Computed values

crystal	space group	case	method	remark	result	experimental value
YNi2Zn4 intermetallic	I4/mmm	(100)-oriented surface, slab thickness = 9.5 Å	LDA	doubtful: it includes the strain energy of another functional's geometry	surface energy σ 1.6 J/m2	-
V2CS2	P-3m1	nanosheet, 3-layer	LDA	-	cleavage energy Ecl 0.3 J/m2	-
chromium palladium telluride Cr2PdTe6	P-31m	-	HSE06	-	D(E) averaged from about 0.2 eV below to about 0.2 eV above EF 0.318 states/eV per atom; electron spin polarization in an energy window around EF 7.08 %; largest atomic spin magnetic moment 3.255 μB	-
BaPd2PSb	Fmmm	-	r2SCAN-L	-	D(E) averaged from about 0.4 eV below to about 0.4 eV above EF 0.437 states/eV per atom	-
Hf2TaS2Se4	P3m1	neutral Ta vacancy, 36-atom cell	rVV10	-	D(E) averaged from about 0.4 eV below to about 0.4 eV above EF 0.227 states/eV per atom	-
(010)-oriented MgCd2STe2 surface	Imm2	slab thickness = 19.9 Å	r²SCAN	-	electron affinity χ 4.0 eV	-
NiAl7 intermetallic	Fm-3m	Zn_{Al} (next to 12 Al), substituted fraction x = 1/28	HSE12s	-	D(E) averaged from about 0.4 eV below to about 0.4 eV above EF 0.369 states/eV per atom	-
Zr2Rh2Au intermetallic	P4/mbm	(100)-oriented surface, slab thickness = 7.3 Å	PET-OMAD-S (machine-learned potential)	doubtful: the cells may differ in a second way, such as a distortion that only some of them made, so their differences needn't come from the stated change	surface energy σ 1.9 J/m2	-
iridium platinum germanide IrPtGe	F-43m	Cu_{Pt}, substituted fraction x = 1/8	PBEsol	-	D(E) averaged from about 0.4 eV below to about 0.4 eV above EF 0.331 states/eV per atom	-
BaBi2B2O7	R32	-	vdW-DF3-opt1	-	hole effective mass (harmonic mean over directions) 1.355 m0	-
ZrTaCo3Ni intermetallic	R3m	-	LDA	doubtful: it includes the strain energy of another functional's geometry	formation energy referenced to the F-43m phases of ZrTaCo4 and ZrTaNi4 1.259 meV/atom	-
magnesium zinc silicide Mg2ZnSi	-	(010) surface slab, around 8 Å in thickness, indices relative to the ordered structure's axes	HSE06	-	E_vac − EF 4.1 eV	-
(10-11)-oriented rhombohedral V2O3 surface	-	slab thickness = 6.0 Å	HISS	-	computed band gap Eg 2.2 eV	bulk V2O3 (monoclinic, antiferromagnetic insulator, C2/c): band gap = 0.75 eV (single crystal, optical conductivity)
Fe5Si	P4/mmm	(101) surface, 10.6 Å film	mBEEF	-	E_vac − EF 4.0 eV	-
gold indium antimonide AuInSb	F-43m	V_{Sb}⁰, supercell of 48 atoms	HSE06	-	D(E) averaged from about 0.4 eV below to about 0.4 eV above EF 0.419 states/eV per atom	-
barium indium phosphide Ba3In2P4	C2/c	Si_{P} (site 1 of 2), substituted fraction x = 1/16	HSE06	-	computed maximum bandgap in the neighbourhood of the Fermi energy 0.845 eV; computed occupied-unoccupied gap 0.704 eV; total spin magnetic moment of the cell 1 μB; largest atomic spin magnetic moment 0.351 μB	-
B2AsP	P-4m2	-	PBEsol	doubtful	average high-frequency dielectric constant 9.686; mean long-wavelength refractive index 3.112	-
MgPtCu4 intermetallic	F-43m	Ag_{Mg}, substituted fraction x = 1/4	HSE06	-	D(E) averaged from about 0.4 eV below to about 0.4 eV above EF 0.272 states/eV per atom	-
In7As2Sb5	C2/m	-	r²SCAN	-	cell length a 7.252 Å; b 4.187 Å; unit-cell parameter c 24.72 Å	-
Ga8NP7	R3	V_{P}⁰ (site 3 of 3), relative to the pure elements, supercell of 32 atoms	HSE06	-	energy of formation 1.9 eV	-
Ge3SSeTe	Cm	(010) surface, 7.9 Å film	HSE06	-	computed band gap Eg 1.2 eV	-
hafnium titanium vanadium nitride Hf2Ti3VN6	Pm	B_{N} (next to 2 Hf, 2 Ti and 2 V), substituted fraction x = 1/12	PBEsol	doubtful: two programs disagree under PBEsol	ΔE_sub 2.0 eV	-
platinum palladium aluminum germanide PtPd3Al3Ge	R3	In_{Pd}, substituted fraction x = 1/12	r²SCAN	-	ΔE_sub 3.2 eV	-
cerium yttrium sulfide CeY3S6	P2_1/m	(010)-oriented surface, slab thickness = 3.9 Å	PBEsol+SOC	-	E_vac − EF 3.8 eV	-